Q: What does r2SCAN+D3(BJ) give for rhombohedral Cd2YSbO6 [R3]?
A: The calculated E_gap is 2.56 eV.

Q: What does BLYP give for YPdAl5 [P4/mmm]?
A: The E_f is -0.58 eV atom⁻¹.

Q: What does r²SCAN give for rhombohedral Ga2In2NAs3 [R3m]?
A: The E_f is -0.08 eV atom⁻¹.

Task: estimate the r²SCAN result for orthorhombic Ba2SrY intermetallic [Pmmm].
Answer: E_f 0.22 eV atom⁻¹

Task: estimate the PET-OMat-S (machine-learned potential) result for orthorhombic MnCoNi4 intermetallic [Pmm2].
Answer: bulk elastic modulus 96 GPa

Q: What does PET-OMat-S (machine-learned potential) give for tetragonal GeNb2GaSb2 [P-4m2]?
A: The bulk elastic modulus is 113 GPa.

Task: estimate the HSE06 result for orthorhombic Sr4SeTeS2 [Cmmm].
Answer: Γ-point frequency of the computational cell's topmost phonon branch 198.8 cm-1 and mixing energy relative to Sr4SeTe3 and Sr4SeS3 in the Cmmm structure 49.05 meV atom⁻¹

Q: What does r2SCAN-L give for tetragonal barium magnesium platinum silicide (BaMg2PtSi) [I4mm]?
A: The volume is 23.2 Å^3/atom.

Q: What does MACE-MPA-0 (machine-learned potential) give for tetragonal MgCu2Sr2O2Se2 [I4/mmm]?
A: The elastic modulus C11 is 153.9 GPa, the elastic modulus C12 is 57.24 GPa, the elastic modulus C13 is 41.44 GPa, the elastic modulus C33 is 95.60 GPa and the elastic modulus C44 is -5.47 GPa.

Task: estimate the rSCAN result for cubic Ta3Rh intermetallic [Fm-3m].
Answer: E_f -0.22 eV atom⁻¹

Q: What does PBEsol give for L10 VIr [P4/mmm] (+5.4% shear strain between [110] and [001])?
A: The N(E) within ~0.2 eV of EF is 1.089 states/eV per atom, the Fermi-surface average of vF is 4.423 10⁵ m/s, the strain energy per atom is 20.29 meV atom⁻¹ and the shear stress component is 8.901 GPa.

Q: What does PBEsol give for rhombohedral magnesium zirconium carbide (MgZr2C) [R3m]?
A: The volume is 18.6 Å^3/atom.

Task: estimate the HSE06 result for K2SrCd2S4 [C2/m] (on the lattice of K2SrZn2S4).
Answer: calculated minimum vertical band gap 2.826 eV

Task: estimate the HSE06 result for KNa2TlBr3Cl [Pm].
Answer: mass density 3.780 g/cm3, average nearest-neighbor distance ⟨dNN⟩ 3.041 angstrom, lattice parameter along the a axis 7.636 angstrom, lattice constant b 4.403 angstrom, lattice parameter c 7.802 angstrom and ∠(a, c) of the conventional cell 109.0 degrees

Task: estimate the TASK result for In4AlSb3P2 [Cm] (-0.5% biaxial strain in the (001) plane).
Answer: calculated minimum vertical band gap 0.971 eV

Q: What does PBEsol give for cubic manganese cobalt germanide (Mn2CoGe) [F-43m] (-2% biaxial strain parallel to (001))?
A: The net magnetic moment μ is 0.75 μB per atom.
In experiments on unstrained Mn2CoGe (F-43m), the saturation moment per atom is 0.7475 μB (polycrystal, 5 K, SQUID).